First-principles data

Ho₄BiS₂ (Cmcm)
functional: DFT-r2SCAN
mean atomic volume: 24.5 Å³ per atom

SrCu4As2 (R-3m)
functional: DFT-r2SCAN
mean atomic volume: 16.8 Å³ per atom
experiment: volume 17.08 Å³/atom (diffraction)

orthorhombic YCrO₃
functional: DFT-HSE06
mean atomic volume: 10.9 Å³ per atom

Ag4TeSe5 (P-1)
functional: r2SCAN+rVV10
mean atomic volume: 23.5 Å³ per atom

pseudobrookite CoTi₂O₅
functional: DFT-HSE06
mean atomic volume: 11.3 Å³ per atom

ordered In₀.₅Ga₀.₅Se₀.₅S₀.₅ (P3̄m1)
functional: vdW-DF3-opt2
mean atomic volume: 25.7 Å³ per atom

In31SbO48 (R3)
functional: r2SCANh
mean atomic volume: 12.7 Å³ per atom

La12Ni23Rh36Bi (P-6m2)
functional: DFT-r2SCAN
mean atomic volume: 16.2 Å³ per atom